Calculated properties

Calculations on BaPdGa in Pnma with r2SCAN meta-GGA yield a magnetization M of 0.00 μB/atom.
Calculations on Ag2CdGeTe2S2 in C2 with r2SCAN meta-GGA yield a magnetization M of 0.00 μB/atom.
Calculations on Ti4BN3 in C2/m, monoclinic with r2SCAN meta-GGA yield a magnetization M of 0.00 μB/atom.
Calculations on Mg3Ga2Se6 in P1, triclinic with r2SCAN+rVV10 yield a magnetization M of 0.00 μB/atom.
Calculations on KLiZnP2O7 in P2_1/c, monoclinic with r2SCAN meta-GGA yield a magnetization M of 0.00 μB/atom.
With r2SCAN+rVV10, we obtain for TiMo3Sb4O4F36 in P1, triclinic (remark: the magnetic order is undecided) a magnetization M of 0.04 μB/atom.
Calculations on CaMg5P4 in P-3m1 with HSE06 hybrid DFT yield a magnetization M of 0.00 μB/atom.
Calculations on Sc2CuSe in Cmcm, orthorhombic with r2SCAN meta-GGA yield a magnetization M of 0.00 μB/atom.
When Mn0.8Fe0.2Ge0.6 (alloy, P63/mcm) is measured, the saturation moment per atom is 1.469 μB (saturation moment per metal atom). Calculations on Mn4FeGe3 in P-31m, trigonal with r2SCAN meta-GGA yield a magnetization M of 1.88 μB/atom.
With r2SCAN+rVV10, we obtain for Zr3CuO in Cmcm a magnetization M of 0.00 μB/atom.
Calculations on Sc3Sn7 in Cmmm with r2SCAN meta-GGA yield a magnetization M of 0.00 μB/atom.
With r2SCAN+rVV10, we obtain for Li2AuSb in F-43m a magnetization M of 0.00 μB/atom.
Calculations on SrBiGaTiO6 in R3, rhombohedral with r2SCAN+U yield a magnetization M of 0.00 μB/atom.
Calculations on Ca4OF6 in P4_2/nmc, tetragonal with r2SCAN meta-GGA yield a magnetization M of 0.00 μB/atom.
With BEEF-vdW, we obtain for Hf4Co2Cd5 in P2/m a magnetization M of 0.00 μB/atom.
With r2SCAN+rVV10, we obtain for sulvanite-type Cu3TaS4 a magnetization M of 0.00 μB/atom.